DFT results

Calculations on NiAs-type nickel monoselenide (at p = 7.5 GPa) with r²SCAN (remark: without LO-TO splitting) yield a top optical phonon of 246 cm⁻¹.
Calculations on NaKO [F-43m] with HSE06@PBE yield a calculated band gap of 3.11 eV.
Calculations on PbSiI6 [C2] with B3PW91 yield a calculated band gap of 1.63 eV.
Calculations on YLu2F9 [P-3m1] (uniaxially strained by +3% along [11-20]) with PBEsol (remark: doubtful) yield a lattice constant a of 3.877 Å, a lattice constant c of 12.84 Å, a mean distance to the nearest neighbour of 2.195 Å, a shortest distance from Lu to its first shell of neighbours of 2.130 Å and a longest distance from Lu to its first shell of neighbours of 2.326 Å.
Calculations on Ge2SSeTe2 [C2/m] with PBE yield a density of states within about 0.4 eV of the Fermi level of 0.352 states/eV per atom.
Calculations on a 2D slab of BiSbSeTe2 (uniaxially strained in-plane by +4.5%, normal to a shortest lattice vector) with GLLB-SC yield a hole mass (harmonic mean over directions) of 0.455 m_e.
In experiments on unstrained Zr2Ag (I4/mmm), the volume is 21.08 Å³/atom (diffraction). With MEAM (force field), we obtain for Zr2Ag [I4/mmm] (uniaxially strained by +2% along [100]) a volume of 21.3 Å³ per atom.
With HSE06@PBE, we obtain for AsSbSTe2 [R3m] (at p = 3 GPa) (remark: doubtful: the step to a band edge, which was taken from another method's bands, may not hold here) a calculated smallest direct gap of 0.199 eV.
Calculations on In2GaAl4As7 [Imm2] with PET-OMAD-S (machine-learned potential) yield a bulk modulus of 62 GPa.
With PBE, we obtain for V2PtNiSi4 [Pm] a density of states within about 0.2 eV of the Fermi level of 0.456 states/eV per atom.
Experimentally, Ti (P63/mmc) has a shear modulus of 44 GPa, a Young's modulus of 115.7 GPa (293 K), a C11 of 162 GPa (hexagonal, single crystal, 298 K), a C12 of 92 GPa (hcp alpha, single crystal, ultrasonic), a C13 of 69 GPa (hcp, single crystal, 298 K) and a C33 of 180.7 GPa (hcp, single crystal, 298 K). With GFN1-xTB (tight binding), we obtain for alpha-titanium a shear modulus (Hill average) of 55.88 GPa, a Young's modulus (Hill average) of 149.4 GPa, an elastic constant C11 of 242.3 GPa, an elastic constant C12 of 118.9 GPa, an elastic constant C13 of 106.1 GPa and an elastic constant C33 of 227.6 GPa.
Calculations on CsCl-type MgPd (+3% strain along the [001] axis, no transverse cell relaxation) with AM05 (remark: without LO-TO splitting) yield a top optical phonon of 241 cm⁻¹.
With r2SCAN+D4, we obtain for Ga8P3NAs4 [R3m] a volume of 20.0 Å³ per atom.
Calculations on HfTaSi2O8 [C2/m] with LDA (remark: doubtful) yield a density of states within about 0.4 eV of the Fermi level of 0.089 states/eV per atom.
With PBE+D4, we obtain for InGa3Se4 [P3m1] a calculated smallest direct gap of 0.606 eV.
Calculations on Cu3S2Se [P-6m2] (biaxially strained by -3% in the (0001) plane) with PBEsol yield a density of states within about 0.4 eV of the Fermi level of 0.272 states/eV per atom, an energy relative to the unstrained cell of 23.71 meV/atom and a mean in-plane stress, positive in tension of -7.556 GPa.